Ba2MnCl6 (Fm-3m) | GGA-PBE | D_calc: 3.79 g/cm3 | energy relative to competing phases: 104 meV/atom | E_coh per atom: 3.83 eV atom⁻¹
PaNiP (P63/mmc) | GGA-PBEsol | average volume per atom: 16.3 Å3/atom
VMnB4 (P-6m2) | r²SCAN | formation enthalpy: -0.26 eV atom⁻¹
PbHfS3 (Pnma) | r2SCAN+rVV10 | average volume per atom: 23.5 Å3/atom; vs experiment: volume = 23.40 Å³/atom (diffraction)
Li3IrO4 (P2/c) | GGA-PBE | average volume per atom: 9.3 Å3/atom
Ni5I2O12 (P1) | r2SCAN+rVV10 | average volume per atom: 10.5 Å3/atom
Na2TcF6 (P42/mnm) | HSE | theoretical energy gap: 4.40 eV
NaNiSn3 (Pm-3m) | r²SCAN | D_calc: 5.76 g/cm3 | energy relative to competing phases: 271 meV/atom | E_coh per atom: 3.03 eV atom⁻¹ | density of states at the Fermi level: 0.59 per eV per atom
GdAu3 (Pmmn) | r²SCAN | largest site-resolved magnetic moment: 7.06 μB | Js: 0.00 T | magnitude of the spin polarisation P at the Fermi energy: 0.0 % | energy gain of the FM state over the most stable alternative spin configuration: -4 meV per magnetic atom
Be5AlC3 (R-3m) | r²SCAN | formation enthalpy: -0.24 eV atom⁻¹
radium bromide (RaBr2) (Fm-3m) | r2SCAN+rVV10 | D_calc: 5.31 g/cm3 | E_coh per atom: 4.03 eV atom⁻¹; vs experiment: RaBr2 (Pnma): density = 5.79 g/cm³
MnBeSb (R3m) | r²SCAN | formation enthalpy: 0.15 eV atom⁻¹
CaThO3 (Pnma) | r²SCAN | D_calc: 6.74 g/cm3 | energy relative to competing phases: 171 meV/atom | E_coh per atom: 6.94 eV atom⁻¹; vs experiment: CaThO3 (perovskite type): density = 6.368 g/cm³ (X-ray cell volume)
Na2MnOsO6 (P21/c) | r²SCAN | magnetic moment per atom: 0.15 μ_B/atom
Mn2O3(OH) (P21/m) | r2SCAN+U | largest site-resolved magnetic moment: 3.32 μB | Js: 0.00 T | energy gain of the FM state over the most stable alternative spin configuration: -1 meV per magnetic atom
RhP2O7 (P21) | r²SCAN | average volume per atom: 12.6 Å3/atom